{"formula": "Ti₇VC₄", "sg": "R3m", "xc": "PBEsol", "remark": "without LO-TO splitting", "highest Γ-point phonon frequency [cm⁻¹]": 739}
{"formula": "WRu3", "sg": "P4/mmm", "xc": "PET-MAD-S 1.6 (machine-learned potential)", "remark": "without LO-TO splitting", "highest Γ-point phonon frequency [cm⁻¹]": 205}
{"formula": "AgTaCu₂", "sg": "P6̄m2", "xc": "PBEsol", "remark": "without LO-TO splitting", "highest Γ-point phonon frequency [cm⁻¹]": 219}
{"formula": "cubic gallium arsenide", "case": "+4.5% [001]/[110] shear strain", "xc": "PBEsol", "remark": "without LO-TO splitting", "highest Γ-point phonon frequency [cm⁻¹]": 268, "measured": "unstrained GaAs (F-43m): highest zone-centre phonon = 267.5 cm⁻¹ (zone-centre TO phonon)"}
{"formula": "Sc₂SbS", "sg": "R3̄m", "xc": "SOGGA", "remark": "without LO-TO splitting", "highest Γ-point phonon frequency [cm⁻¹]": 317}
{"formula": "ordered In₀.₅Ga₀.₅N", "sg": "P3m1", "case": "uniaxial strain ∥ [0001]: -3%", "xc": "r2SCAN", "remark": "without LO-TO splitting", "highest Γ-point phonon frequency [cm⁻¹]": 676}
{"formula": "ferroelectric LiNbO3", "sg": "R3c", "case": "at 12 GPa", "xc": "PBEsol", "remark": "without LO-TO splitting", "highest Γ-point phonon frequency [cm⁻¹]": 910, "measured": "LiNbO3 (R-3) at ambient pressure: highest zone-centre phonon = 738 cm⁻¹ (powder, Raman scattering)"}
{"formula": "WSCl₄ (tungsten thiotetrachloride)", "sg": "P1̄", "xc": "PET-OMAD-S+D3(BJ) (machine-learned potential)", "remark": "without LO-TO splitting", "highest Γ-point phonon frequency [cm⁻¹]": 554}